DFT results

We ran optB86b-vdW on gamma-CuBr (F-43m, cubic) (+2% axial strain in the [111] direction) and found that its mean atomic volume is 22.8 A^3/atom. Experimentally, unstrained CuBr (F-43m) has a volume of 23.03 Å³/atom (diffraction).
When CuIn (P4/mmm, tetragonal) is calculated with DFT (PBE), the mean atomic volume is 17.9 A^3/atom.
We ran DFT (PBEsol) on BaCaZr2O6 (P4/mmm) (at 10 GPa) and found that its mean atomic volume is 13.5 A^3/atom.
We ran DFT (PBE) on GaAlAsSb (P3m1, trigonal) (-1.6% axial strain in the [0001] direction) and found that its mean atomic volume is 26.4 A^3/atom.
We ran PET-OMat-S (machine-learned potential) on Ni5AuZn6 (Pmmm, orthorhombic) (-0.5% axial strain in the [100] direction) and found that its mean atomic volume is 12.7 A^3/atom.
When zinc-blende CdS is calculated with SevenNet-l3i5 (machine-learned potential), the mean atomic volume is 26.2 A^3/atom. Measurements on it find a volume of 24.81 Å³/atom (diffraction).
When GeSi4C4Sn (P3m1, trigonal) (biaxially strained by +2% in the (10-10) plane) is calculated with r2SCAN meta-GGA, the mean atomic volume is 13.6 A^3/atom.
We ran MACE-MPA-0 (machine-learned potential) on LiHZnP2O7 (P-1, triclinic) and found that its mean atomic volume is 10.8 A^3/atom.
When orthorhombic tridymite (SiO2) (C2221, orthorhombic) (+1% axial strain in the [010] direction) is calculated with Tersoff (force field), the mean atomic volume is 15.7 A^3/atom. Experimentally, unstrained SiO2 (C2221) has a volume of 15.08 Å³/atom (diffraction).
We ran PET-MAD-S 1.6 (machine-learned potential) on SrTiO3 (Imma, orthorhombic) and found that its mean atomic volume is 11.9 A^3/atom. In the lab, SrTiO3 (Pm-3m) shows a volume of 11.91 Å³/atom (diffraction).
We ran PET-OMAD-S (machine-learned potential) on Ni6MgAlC2 (P4/mmm, tetragonal) (biaxially strained by -1.5% in the (001) plane) and found that its mean atomic volume is 10.4 A^3/atom.
When PbRu2SnO6 (P4/mmm, tetragonal) (under 8 GPa pressure) is calculated with PET-OMat-S (machine-learned potential), the mean atomic volume is 12.0 A^3/atom.